With MS-B86bl, we obtain for orthorhombic SrMnRhAs2 [No. 22] a density of states within about 0.4 eV of the Fermi level of 0.477 states/eV per atom and a largest spin moment on one atom of 3.107 μB.

Calculations on monoclinic Y4SnPTe2 [No. 10] (P2/m order with 46% unlike pairs) with MVS yield a density of states within about 0.4 eV of the Fermi level of 0.283 states/eV per atom.

Calculations on triclinic C20H16Br4FeS8Se8 [No. 2] (-0.8% biaxial strain in the (010) plane) with rVV10 yield a density of states within about 0.4 eV of the Fermi level of 0.124 states/eV per atom, a spin polarisation near the Fermi level of -42.01 %, a largest spin moment on one atom of 3.593 μB, an energy relative to the unstrained cell of 0.193 meV/atom and a mean in-plane stress, positive in tension of -0.198 GPa.

With r²SCAN, we obtain for orthorhombic Ti3Co3RhAl [No. 20] a density of states within about 0.4 eV of the Fermi level of 0.464 states/eV per atom, a spin polarisation near the Fermi level of 74.47 % and a largest spin moment on one atom of 1.362 μB.

Calculations on monoclinic Ti5CrN6 [No. 12] with r²SCAN (remark: not the ground state) yield a density of states within about 0.4 eV of the Fermi level of 0.386 states/eV per atom, a spin polarisation near the Fermi level of 3.24 % and a largest spin moment on one atom of 2.454 μB.

Calculations on Cr3W6Re2 [C2/m] with HSE06 yield a density of states within about 0.4 eV of the Fermi level of 0.557 states/eV per atom.

With r²SCAN, we obtain for Hf5TiRh8In2 [P2/m] (+1.2% biaxial strain in the (100) plane) a density of states within about 0.4 eV of the Fermi level of 0.642 states/eV per atom, an energy relative to the unstrained cell of 3.688 meV/atom and a mean in-plane stress, positive in tension of 2.907 GPa.

Calculations on orthorhombic CrRu2ZnHg [No. 59] with optB86b-vdW yield a density of states within about 0.4 eV of the Fermi level of 0.865 states/eV per atom.

Calculations on triclinic Pd8Ni3Pt [No. 1] (+1.6% uniaxial strain along [100], other dimensions held) with HSE06 yield a density of states within about 0.4 eV of the Fermi level of 0.394 states/eV per atom, a spin polarisation near the Fermi level of -35.52 % and a largest spin moment on one atom of 1.480 μB.

Calculations on Pd3Sb2S8 [P-3m1] (on the lattice of Pd3V2S8) with optB88-vdW yield a density of states within about 0.4 eV of the Fermi level of 0.240 states/eV per atom.

With OFR2, we obtain for monoclinic Al5S6 [No. 12] a density of states within about 0.4 eV of the Fermi level of 0.239 states/eV per atom.

With r²SCAN+D3(BJ), we obtain for trigonal TaWZr2S8 [No. 156] a density of states within about 0.4 eV of the Fermi level of 0.316 states/eV per atom.

Calculations on hexagonal FeO (ferrous oxide) [No. 194] (spins parallel) with LDA yield a density of states within about 0.4 eV of the Fermi level of 0.742 states/eV per atom, a spin polarisation near the Fermi level of -63.05 % and a largest spin moment on one atom of 3.443 μB. Experiment gives FeO (Fm-3m) an ordered moment of 4.03 μB (for Fe, for the composition Fe₀.₉₉O, at 8 K, by neutron diffraction, on a powder).

With LDA, we obtain for orthorhombic Y4SiPTeSe [No. 74] (C2/m order with 100% unlike pairs) a density of states within about 0.4 eV of the Fermi level of 0.268 states/eV per atom.

With PBEsol, we obtain for cubic MnAl12 [No. 204] a density of states within about 0.4 eV of the Fermi level of 0.296 states/eV per atom.

Calculations on V4GaS8 [F-43m] (+1.5% biaxial strain in the (001) plane) with PBEsol yield a density of states within about 0.4 eV of the Fermi level of 0.647 states/eV per atom, an energy relative to the unstrained cell of 3.350 meV/atom and a mean in-plane stress, positive in tension of 2.189 GPa.

Calculations on ZrAu2 [Cmmm] with rev-vdW-DF2 yield a density of states within about 0.4 eV of the Fermi level of 0.590 states/eV per atom.

Calculations on tetragonal BaMn2Ge2 [No. 139] (spins alternating (100) planes) with rVV10 yield a density of states within about 0.4 eV of the Fermi level of 0.691 states/eV per atom and a largest spin moment on one atom of 2.795 μB. Measurements on BaMn2Ge2 (I4/mmm) find an ordered moment of 3.6 μB (for Mn, 2 K, neutron diffraction).

Calculations on trigonal In4Al2N3As3 [No. 156] with r²SCAN yield a density of states within about 0.4 eV of the Fermi level of 0.100 states/eV per atom.

With LDA, we obtain for TlSe-type InGaSe2 [No. 140] (started as P4/ncc) a density of states within about 0.4 eV of the Fermi level of 0.152 states/eV per atom.

Calculations on orthorhombic Ti2As [No. 62] (on the lattice of Ti2P) with LDA yield a density of states within about 0.4 eV of the Fermi level of 0.788 states/eV per atom.

Calculations on orthorhombic Mn2C [No. 58] (spins up-up-down-down) with r²SCAN yield a density of states within about 0.4 eV of the Fermi level of 0.508 states/eV per atom and a largest spin moment on one atom of 2.622 μB.

Calculations on tetragonal Fe2Ru9Cu [No. 123] (+0.75% biaxial strain in the (001) plane) with PBEsol yield a density of states within about 0.4 eV of the Fermi level of 1.178 states/eV per atom, a spin polarisation near the Fermi level of -4.32 %, a largest spin moment on one atom of 1.095 μB, an energy relative to the unstrained cell of 1.805 meV/atom and a mean in-plane stress, positive in tension of 3.034 GPa.

Calculations on WHfS2Te2 [P-3m1] with mBEEF yield a density of states within about 0.4 eV of the Fermi level of 0.450 states/eV per atom.

Calculations on cubic InCo4NiSe8 [No. 216] with r²SCAN yield a density of states within about 0.4 eV of the Fermi level of 0.490 states/eV per atom, a shear modulus (Hill average) of 35.61 GPa, a Young's modulus (Hill average) of 95.17 GPa, an elastic constant C11 of 144.9 GPa, an elastic constant C12 of 72.81 GPa and an elastic constant C44 of 35.31 GPa.

With vdW-DF2, we obtain for tetragonal Ni7GeSi6 [No. 123] a density of states within about 0.4 eV of the Fermi level of 0.357 states/eV per atom.

With LDA, we obtain for monoclinic Ge5Si7C4 [No. 6] (+2% uniaxial strain along [001]) a density of states within about 0.4 eV of the Fermi level of 0.096 states/eV per atom.

Calculations on orthorhombic CoRuZrSi2 [No. 22] with r²SCAN+rVV10 yield a density of states within about 0.4 eV of the Fermi level of 0.457 states/eV per atom.

With PBEsol, we obtain for trigonal Si3GeSn2 [No. 156] (-3% biaxial strain in the (0001) plane, other dimensions held) a density of states within about 0.4 eV of the Fermi level of 0.191 states/eV per atom, an energy relative to the unstrained cell of 24.04 meV/atom and a mean in-plane stress, positive in tension of -5.313 GPa.

With LDA, we obtain for PdPt3Si4 [Cm] a density of states within about 0.4 eV of the Fermi level of 0.254 states/eV per atom.

Calculations on orthorhombic FeCo4Pt6Ni [No. 25] with HSE06 (remark: doubtful: the cell isn't fully relaxed) yield a density of states within about 0.4 eV of the Fermi level of 0.296 states/eV per atom, a spin polarisation near the Fermi level of -31.59 % and a largest spin moment on one atom of 3.644 μB.

With BEEF-vdW, we obtain for orthorhombic Ni5Al6 [No. 71] a density of states within about 0.4 eV of the Fermi level of 0.414 states/eV per atom.